Computed values

Within RPBE, Ta20N19 (tantalum nitride) (R-3m, no. 166) (compare: mixture) is found to have a V_RPBE of 11.27 Å³ per atom and a RPBE formation energy of -0.923 eV/atom. the (301) Be3GePN5 surface (C2, no. 5) was studied in DFT-r2SCAN, where its E_surf equals 2.6 J/m^2. Within DFT-r2SCAN, BaRuO3 (barium ruthenium oxide) (P3, no. 143) is found to have a cell volume per atom of 15 Å³ per atom. When BaRuO3 (R-3m) is measured, the volume is 13.78 Å³/atom (diffraction). TaV4C5 (tantalum vanadium carbide) (I4/m, no. 87) was studied in DFT-r2SCAN, where its cell volume per atom equals 9 Å³ per atom.